DFT results

Cd7S2Se2Te3 (C2/m, no. 12)
functional: PET-OMAD-S (machine-learned potential)
mean atomic volume: 24 Å^3/atom

RbLaO2 (R-3m)
functional: WC
mean atomic volume: 19 Å^3/atom
lab value: volume = 19.82 Å³/atom (diffraction)

CaAuAgIn (F-43m, no. 216)
functional: r2SCAN+SOC
mean atomic volume: 21 Å^3/atom

MgZnO2 (P-4m2, no. 115), +2% uniaxial strain along [001]
functional: BLYP
mean atomic volume: 13 Å^3/atom

ZrOTe (P4/nmm, no. 129)
functional: HISS+SOC
mean atomic volume: 20 Å^3/atom

ZrRuNiSi2 (I-4m2, no. 119)
functional: LDA
mean atomic volume: 14 Å^3/atom

Nb3S2 (I4/mmm)
functional: r2SCAN+D3(BJ)
mean atomic volume: 17 Å^3/atom

VZn2 (P6/mmm, no. 191)
functional: r2SCAN
remark: not the ground state; doubtful
mean atomic volume: 14 Å^3/atom

RbKMgH4 (I4mm, no. 107), at 15 GPa
functional: PBEsol
mean atomic volume: 12 Å^3/atom

CuZn2Al (I-4m2, no. 119)
functional: PBEsol
mean atomic volume: 14 Å^3/atom

TiPtSi (F-43m, no. 216), at 8 GPa
functional: PBEsol
mean atomic volume: 16 Å^3/atom

cubic ZrN, +1.5% uniaxial strain along [111]
functional: LDA
mean atomic volume: 12 Å^3/atom
lab value: unstrained ZrN (Fm-3m): volume = 11.99 Å³/atom (diffraction)